Calculated properties

LDA gives Sn2GeSi (P-4m2) a bulk elastic modulus of 61 GPa. PBE gives Cu (Fm-3m) a bulk elastic modulus of 141 GPa. In experiments on it, the bulk modulus is 137.8 GPa. PET-OMat-S (machine-learned potential) predicts that PdHgPb4 (I422) has a bulk elastic modulus of 47 GPa. LDA predicts that antifluorite dimagnesium stannide (Fm3̄m, no. 225) has a bulk elastic modulus of 49 GPa. Experimentally, it has a bulk modulus of 41.3 GPa (Voigt average from measured stiffnesses). PBE predicts that rhombohedral ordered Sc₀.₅Ga₀.₅N (R3̄m, no. 166) has a bulk elastic modulus of 200 GPa. BLYP gives L12 GaPt₃ a bulk elastic modulus of 171 GPa. PET-OMAD-S (machine-learned potential) gives TiWCu6 (Pmm2) a bulk elastic modulus of 168 GPa. PET-MAD-S 1.6 (machine-learned potential) gives cubic tin monoarsenide (Fm3̄m, no. 225) (lattice parameters set to SnP values) a bulk elastic modulus of 111 GPa. MACE-MPA-0 (machine-learned potential) gives ScZrGa2 (Pmmm) a bulk elastic modulus of 91 GPa. EAM (force field) gives L12 Pt3Ni (Pm-3m) a bulk elastic modulus of 265 GPa. PBEsol gives tetragonal CsGeBrCl₂ (P4/mmm, no. 123) a bulk elastic modulus of 29 GPa. GFN1-xTB (tight binding) gives tetragonal Al₂GaAs₃ (I4̄m2, no. 119) a bulk elastic modulus of 63 GPa. PBE predicts that orthorhombic indium orthophosphate (Cmmm, no. 65) has a bulk elastic modulus of 194 GPa. When InPO4 (Cmcm) is measured, the bulk modulus is 97 GPa (powder, synchrotron XRD in a diamond anvil cell). revPBE predicts that tetragonal ordered Ti₀.₅Zr₀.₅C (P4/mmm, no. 123) (lattice parameters set to TiTaC₂ values) has a bulk elastic modulus of 314 GPa. PET-OMat-S (machine-learned potential) predicts that trigonal Zn₃SeTe₂ (P3m1, no. 156) has a bulk elastic modulus of 45 GPa. PBEsol gives perovskite barium zirconium trisulfide (Pnma, no. 62) a bulk elastic modulus of 55 GPa. PET-OMat-S (machine-learned potential) predicts that orthorhombic NiPdPtFe (Pmmm, no. 47) has a bulk elastic modulus of 141 GPa. SevenNet-l3i5 (machine-learned potential) gives Pb2NbTiO6 (R3m) a bulk elastic modulus of 119 GPa. PET-OMAD-S (machine-learned potential) predicts that monoclinic ordered Hf₀.₁₂₅Ti₀.₈₇₅N (P2/m, no. 10) has a bulk elastic modulus of 263 GPa. PET-OMat-S (machine-learned potential) predicts that NiSbTe4 (P2/m) has a bulk elastic modulus of 39 GPa. r2SCAN gives cubic SnAgLi₂ (Fm3̄m, no. 225) a bulk elastic modulus of 44 GPa. MACE-MPA-0 (machine-learned potential) gives ScInGa2O6 (R3) a bulk elastic modulus of 177 GPa. rev-vdW-DF2 predicts that cubic tritin tetranitride (I4̄3d, no. 220) has a bulk elastic modulus of 94 GPa. Experiment gives Sn3N4 (Fd-3m) a bulk modulus of 158 GPa (powder, high-pressure X-ray diffraction in argon). PET-OMAD-S (machine-learned potential) gives TaNbSb2 (Cm) a bulk elastic modulus of 140 GPa. r2SCAN gives hexagonal close-packed elemental rhodium a bulk elastic modulus of 282 GPa. In experiments on Rh (fcc, Fm-3m), the bulk modulus is 282 GPa. PBE gives LiGaF4 (P-43m) a bulk elastic modulus of 40 GPa. GFN1-xTB (tight binding) gives rock salt aluminium arsenide (Fm3̄m, no. 225) a bulk elastic modulus of 91 GPa. In the lab, AlAs (zincblende, F-43m) shows a bulk modulus of 74.4 GPa. PBEsol predicts that NiAs2O6 (P-31m) has a bulk elastic modulus of 172 GPa. MACE-MPA-0 (machine-learned potential) gives half-Heusler SnAuLu a bulk elastic modulus of 95 GPa. PET-OMAD-S+D3(BJ) (machine-learned potential) gives rhombohedral ordered Ge₀.₂Si₀.₈C (R3m, no. 160) a bulk elastic modulus of 213 GPa. PBEsol gives WO3 (Pm-3m) a bulk elastic modulus of 250 GPa. Experiment gives WO3 (P21/c) a bulk modulus of 27 GPa. PBEsol predicts that tetragonal ordered Sn₀.₅Si₀.₅O₂ (P4̄2₁m, no. 113) has a bulk elastic modulus of 229 GPa.